Calculated properties

| Compound | Symmetry | Case | measured | Method | Remark | Result |
|---|---|---|---|---|---|---|
| Ge$_2$N$_2$Te | - | freestanding sheet | - | PBEsol | - | workfunction 5.3 eV |
| Au$_4$Ag$_5$Sn$_3$ | P3m1, No. 156 | (0001) biaxial strain, ε = +2.4% | - | PBEsol | doubtful | E$_{strained}$ − E$_{unstrained}$ 10.75 meV atom⁻¹ |
| CdIn$_2$GeO$_6$ | P$\bar{6}$m2, No. 187 | - | - | MACE-MPA-0 (machine-learned potential) | - | G$_{VRH}$ 27.47 GPa; E$_{VRH}$ 74.04 GPa; stiffness matrix element C11 188.1 GPa; stiffness matrix element C12 152.1 GPa; stiffness matrix element C13 44.71 GPa; stiffness matrix element C33 62.10 GPa |
| MgMnSeTe | Pm, No. 6 | +2% uniaxial deformation along [001], cell otherwise fixed | - | PBEsol | - | calculated band-gap energy 0.0 eV |
| ZrPtSi | Pnma | - | volume 16.17 Å³/atom (295 K, diffraction) | PBEsol | - | volume 16 Å^3/atom |
| ordered In$_{0.5}$Al$_{0.5}$P$_{0.5}$Sb$_{0.5}$ | R3m, No. 160 | (0001) biaxial strain, ε = +2% | - | SCAN | - | calculated band-gap energy 0.0 eV |
| Cs$_4$InNbBr$_{12}$ | R$\bar{3}$m, No. 166 | - | - | SCAN | doubtful: it includes the strain energy of another functional's geometry | ΔH$_f$ -1.6 eV per atom |
| ordered Mg$_{0.5}$Zn$_{0.5}$TiO$_3$ | C2/c, No. 15 | - | - | PBE | - | m$_e$* 2.30 mₑ |
| TaSi$_5$C$_6$ | Pm, No. 6 | - | - | PBE | - | volumetric mass density 4.878 g/cm3; average distance from each atom to its closest neighbor 1.912 angstrom; lattice parameter a 5.477 angstrom; b-axis lattice constant 3.136 angstrom; c 7.797 angstrom; angle between the a and c axes of the conventional cell 90.02 ° |
| ScInO$_3$ | R3c, No. 161 | - | - | LDA | - | ΔH$_f$ -2.8 eV per atom |
| Ni$_3$Al (trinickel aluminide) | Pm$\bar{3}$m, No. 221 | using the Pt$_3$Al cell parameters | unstrained Ni3Al (cubic Cu3Au type (L1_2), Pm-3m): ordered moment 0.075 μB (for Ni, magnetisation) | r2SCAN | - | average DOS within approximately ±0.2 eV of the Fermi level 0.747 states/eV per atom; ⟨v$_F$⟩ 2.589 10⁵ m/s; spin polarization near E$_F$ -50.48 %; maximum atom-resolved spin moment 0.440 Bohr magnetons |
| CuSc$_2$Al$_3$O$_8$ | P1, No. 1 | - | - | HSEsol | - | calculated band-gap energy 3.4 eV |
| Sc$_2$In | P6$_3$/mmc, No. 194 | (10$\bar{1}$0) biaxial strain, ε = -2.4% | - | SCAN | - | calculated band-gap energy 0.0 eV |
| GaBP$_2$ | P$\bar{4}$m2, No. 115 | - | - | PBEsol | - | volume 15 Å^3/atom |
| Na$_2$TiWO$_6$ | P4/mmm, No. 123 | - | - | r2SCAN+rVV10 | doubtful: it includes the strain energy of another functional's geometry | ΔH$_f$ -2.6 eV per atom |
| ordered Cd$_{0.5}$Zn$_{0.5}$Se$_{0.5}$Te$_{0.5}$ | P3m1, No. 156 | (11$\bar{2}$0) biaxial strain, ε = +2.25% | - | LDA | - | calculated band-gap energy 0.5 eV |
| Ca3Ag3P2Sb | P-6 | - | - | PBE | - | volumetric mass density 5.291 g/cm3; average distance from each atom to its closest neighbor 2.822 angstrom; lattice parameter a 7.257 angstrom; c 4.319 angstrom; average Sb-site bond length (9 nearest neighbors) 3.055 angstrom |
| ordered Sn$_{0.125}$Si$_{0.375}$Ge$_{0.5}$ | P$\bar{4}$3m, No. 215 | (111) biaxial strain, ε = -2.25% | - | GW (G0W0 from PBE) | - | calculated E$_g$ (direct) 0.427 eV |
| Cs$_4$GaVCl$_{12}$ | R$\bar{3}$m, No. 166 | - | - | PBEsol | - | ΔH$_f$ -1.6 eV per atom |
| AlBN2 | Aem2 | - | - | r2SCAN+rVV10 | - | volume 10 Å^3/atom |
| ordered Hf$_{0.5}$Ti$_{0.5}$O$_2$ | P$\bar{4}$m2, No. 115 | - | - | LDA+U | - | volume 10 Å^3/atom |
| NbNI | P-6m2 | - | - | rev-vdW-DF2 | - | volumetric mass density 6.564 g/cm3; average distance from each atom to its closest neighbor 2.295 angstrom; lattice parameter a 3.438 angstrom; c 11.55 angstrom; average N-site bond length (4 nearest neighbors) 1.992 angstrom |
| Ba3ZrTi2O9 | Amm2 | +2% biaxial strain in the (100) plane | - | rigid-ion Morse (force field) | doubtful | E$_{strained}$ − E$_{unstrained}$ 9.318 meV atom⁻¹; avg. in-plane stress (+ = tension) 5.304 GPa |
| BaCa3O4 | C2/m | on the lattice of SrCa3O4 | - | HSE06@PBE | - | calculated band-gap energy 4.6 eV |
| Co$_2$Pd$_3$Si$_{10}$ | I4/mmm, No. 139 | using the Co$_2$Ni$_3$Si$_{10}$ cell parameters | - | r2SCAN | - | average DOS within approximately ±0.4 eV of the Fermi level 0.137 states/eV per atom |
| Fe$_2$CoNi | P4/mmm, No. 123 | - | - | EAM (force field) | doubtful: it relaxed to a cell whose proportions differ from the given one's by over 8% | G$_{VRH}$ 54.22 GPa; E$_{VRH}$ 145.8 GPa; stiffness matrix element C11 177.4 GPa; stiffness matrix element C12 145.9 GPa; stiffness matrix element C13 146.4 GPa; stiffness matrix element C33 177.7 GPa |
| rocksalt niobium carbide | - | - | volume 11.16 Å³/atom (diffraction) | PBE | - | volume 11 Å^3/atom |
| Nb$_3$WSi$_8$ | Immm, No. 71 | - | - | r2SCAN | doubtful: it includes the strain energy of another functional's geometry | ΔH$_f$ -0.4 eV per atom |
| TaWC2 | C2/m | -0.75% biaxial strain in the (001) plane | - | PBEsol | - | average DOS within approximately ±0.2 eV of the Fermi level 0.348 states/eV per atom; E$_{strained}$ − E$_{unstrained}$ 2.757 meV atom⁻¹; avg. in-plane stress (+ = tension) -5.469 GPa |
| In$_2$GaSb$_3$ | Imm2, No. 44 | - | - | PBE | - | θ$_D$ from the mean sound velocity 205.2 K |
| TaRuCN | P4/mmm, No. 123 | - | - | r2SCAN | - | ΔH$_f$ -0.1 eV per atom |
| PdFe | P4/mmm | on the lattice of NiFe | unstrained PdFe (alloy, Fm-3m): saturation moment per atom 1.685 μB (magnetic induction) | PW91 | - | total magnetic moment per atom 1.5 μB per atom |